PET-OMAD-S (machine-learned potential) run on trigonal InGaPAs (space group P3m1, #156) finished: volume = 24.1 Å^3/atom
GGA-PBEsol run on α-cristobalite germanium(IV) oxide, (100) facet, film thickness 10.0 Å finished: average nearest-neighbor distance ⟨dNN⟩ = 1.754 Å, extent of the slab's atomic coordinates along the surface normal = 7.199 Å, shortest interatomic distance = 1.738 Å
GGA-PBEsol run on CdO (space group Imm2), under -1% of biaxial strain in the (110) plane finished: lattice parameter along the a axis = 3.552 Å, unit-cell edge length b = 3.635 Å, unit-cell parameter c = 5.023 Å
GGA-PBEsol run on orthorhombic Cs2CrS2 (space group Ibam, #72) finished: N(E) within ~0.4 eV of EF = 0.459 states/eV per atom, electron spin polarization in an energy window around EF = 98.38 %, largest local spin magnetic moment μ_spin = 3.139 μ_B
DFT-LDA run on monoclinic BiSbSTe2 (space group C2/m, #12), (010) facet, film thickness 4.2 Å (remark: doubtful: it includes the strain energy of another functional's geometry) finished: surface energy = 0.26 J/m^2
RPBE run on Re2RuPtSi2 (space group Pmn21) finished: N(E) within ~0.4 eV of EF = 0.542 states/eV per atom
GGA-PBE run on NiAs-type PtPb, (11-20) facet, film thickness 8.6 Å (remark: doubtful: it includes the strain energy of another functional's geometry) finished: surface energy = 0.74 J/m^2
GGA-PBE run on hexagonal ordered Y5Ge1.5Si1.5 (space group P-62m, #189), neutral interstitial Y (Y_{i}), periodic cell with 32 atoms finished: maximum change in position of a host atom = 1.014 Å
GGA-PBEsol run on orthorhombic TaW2N3 (space group Amm2, #38), -1.5% biaxial strain in the (100) plane (hexagonal {0001}) finished: lattice parameter along the a axis = 2.900 Å, unit-cell edge length b = 2.830 Å, unit-cell parameter c = 14.71 Å
GGA-PBEsol run on alpha-stannous sulfide (space group Pnma, #62) finished: volume = 23.4 Å^3/atom [experiment: volume = 24.31 Å³/atom (diffraction)]
HSE06@PBE run on orthorhombic Sb2SSeI2 (space group Pmn21, #31), Si replacing Sb (SiSb) (3-fold site), 1 out of 8 finished: computed widest DOS gap near the Fermi level EF = 1.056 eV, computed energy gap between occupied and unoccupied states = 1.056 eV, total spin moment per cell = 1 μ_B, largest local spin magnetic moment μ_spin = 0.220 μ_B
DFT-LDA run on nickeline (nickel monoarsenide) finished: N(E) within ~0.2 eV of EF = 0.600 states/eV per atom, Fermi-surface average of vF = 5.303 10⁵ m/s
GGA-PBEsol run on monoclinic ordered Hf0.5Ti0.5O2 (space group P2/c, #13), (001) facet, film thickness 7.6 Å finished: computed direct gap Eg,dir = 2.339 eV
GGA-PBE run on monoclinic Fe2Co5 (space group C2/m, #12), (100) facet, film thickness 3.9 Å finished: average nearest-neighbor distance ⟨dNN⟩ = 2.387 Å, extent of the slab's atomic coordinates along the surface normal = 2.886 Å, shortest interatomic distance = 2.371 Å
DFT-LDA run on orthorhombic HfZrTi2O8 (space group C222, #21) (remark: doubtful: the cell and its end members may not have kept one structure) finished: mixing energy relative to ZrTiO4 and HfTiO4 in the I-4m2 structure = 0.636 meV per atom
SCAN run on rhombohedral Pt4Bi7Sb (space group R3, #146) (remark: doubtful: it includes the strain energy of another functional's geometry) finished: ΔEf = -0.33 eV atom⁻¹
PBE+D3(BJ) run on trigonal MgCd3Zn4O8 (space group P3m1, #156), neutral O vacancy (VO) (next to 3 Cd and 1 Zn), 32-site supercell, all Δμ = 0 relative to the elemental phases (remark: doubtful: it includes the strain energy of another functional's geometry) finished: defect formation enthalpy ΔHf = 1.90 eV
r²SCAN run on InGaAlP3 (space group Imm2), (010) surface, 8.0 Å film finished: E_vac − E_VBM = 5.62 eV
PET-OMat-S (machine-learned potential) run on Fe7Co (space group Im-3m), Ru substituting for Co, 1 in 4 finished: ΔE_sub = 0.56 eV
GGA-PBEsol run on orthorhombic VSnO4 (space group Cmmm, #65), (100) facet, film thickness 6.5 Å finished: largest local spin magnetic moment μ_spin = 1.014 μ_B
GGA-PBE run on trigonal GaAl3N3P (space group P3m1, #156) finished: N(E) within ~0.4 eV of EF = 0.063 states/eV per atom
DFT-LDA run on ZnO (zinc monoxide), slab cut parallel to the (110) plane, roughly 9 Å in thickness, outermost Zn sites occupied by Ni finished: work function Φ = 5.73 eV
PBE+D4 run on Ga4SeS5 (space group P1) finished: average electron effective mass = 0.21 m0
GGA-PBE run on perovskite barium metastannate finished: lattice parameter along the a axis = 4.179 Å [experiment: a = 4.115 Å (cubic perovskite)]
GGA-PBE run on L12 ScPt3 (space group Pm-3m, #221), neutral antisite Pt on the Sc sublattice (PtSc), periodic cell with 32 atoms finished: mean radial displacement of the defect's first coordination shell (positive outward) = -0.009 Å, maximum change in position of a host atom = 0.009 Å
r²SCAN run on trigonal Ru2PtAg (space group P3m1, #156), Au replacing Ru (AuRu) (site 5 of 6), Au doping level: 16.7% finished: N(E) within ~0.4 eV of EF = 0.668 states/eV per atom
r²SCAN run on IrCuAl4 (space group I422), Cd substituting for Al, 1 in 16 finished: lattice parameter along the a axis = 6.047 Å, unit-cell parameter c = 5.007 Å, average distance from the impurity site to the 15 nearest atoms = 3.020 Å, change in average atomic volume = 1.690 %
PET-OMat-S (machine-learned potential) run on rhombohedral AuInTe2 (space group R3m, #160) finished: C44 = 6.63 GPa
GGA-PBEsol run on trigonal ordered ZnS0.5Se0.5 (space group P3m1, #156) finished: computed direct gap Eg,dir = 1.462 eV
r²SCAN run on Ga3As2P (space group I-4m2), (100) surface, 4.0 Å film finished: electron affinity = 3.59 eV
r²SCAN run on Hf3ZrO8 (space group Amm2), neutral O vacancy (site 4 of 6), 24-atom cell, from the pure elements (remark: doubtful: it includes the strain energy of another functional's geometry) finished: defect formation enthalpy ΔHf = 6.50 eV
GGA-PBE run on tetragonal RuNiAl2 (space group P4/mmm, #123), (110) facet, film thickness 6.4 Å finished: surface energy = 1.92 J/m^2